Simulation summary

## orthorhombic SnGeTi2O8 [Pmmm, #47], +1.6% [001] uniaxial strain
hybrid DFT (HSE06) results
calculated smallest direct gap: 3.041 eV

## rhombohedral In4GaN3As2 [R3m, #160], under 20 GPa
DFT (PBE) results
cell volume per atom: 15.9 A^3/atom

## hexagonal VC [P-6m2, #187], (0001) in-plane biaxial strain of +2%
DFT (r2SCAN) results
lowest optical phonon frequency at Γ (imaginary shown as negative): 418.2 1/cm

## tetragonal WS3 [P4/ncc, #130]
DFT (PBE) results
crystallographic density Dx: 4.220 g/cc
mean nearest-neighbor separation: 2.227 Å
lattice constant a: 5.849 Å
min. NN distance for W: 2.122 Å

## monoclinic Sn2SSeTe2 [C2/m, #12]
DFT (PBE) results
lattice constant a: 14.01 Å
b lattice parameter: 7.553 Å
cell parameter along the c axis: 8.554 Å
crystallographic density Dx: 5.508 g/cc
mean nearest-neighbor separation: 2.785 Å
conventional unit cell angle β: 126.5 °

## MgZn4O5 [R3m], +1.5% biaxial strain in the (0001) plane
DFT (PBEsol) results
calculated bandgap: 1.05 eV
measured: Mg0.2Zn0.8O (wurtzite, P63mc): band gap = 3.58 eV (film, 300 K, UV-Vis transmittance and reflectance)

## Ti [P6/mmm]
GFN1-xTB (tight binding) results
compression modulus: 143 GPa
measured: bulk modulus = 107 GPa (equation of state from high pressure-temperature diffraction)

## trigonal TiO2 [P3221, #154]
DFT (r2SCAN) results
cell volume per atom: 19.7 A^3/atom
measured: TiO2 (P42/mnm): volume = 10.39 Å³/atom (diffraction)

## monoclinic BaSrTi2O6 [Cm, #8], +0.5% [100] uniaxial strain
DFT (PBEsol) results
calculated smallest direct gap: 2.341 eV
measured: BaSrTi2O6 (alloy, Pm-3m): smallest direct gap = 3.96 eV (film, optical transmittance)

## monoclinic ordered CdS0.25Se0.75 [Cm, #8]
mBJ results
calculated smallest direct gap: 2.195 eV

## hexagonal WMoS2Se2 [P-6m2, #187]
PET-OMAD-S+D3(BJ) (machine-learned potential) results
lowest optical phonon frequency at Γ (imaginary shown as negative): 36.49 1/cm

## monoclinic GaSb3SeTe5 [Pm, #6]
PET-OMat-S+D3(BJ) (machine-learned potential) results
lowest optical phonon frequency at Γ (imaginary shown as negative): 33.31 1/cm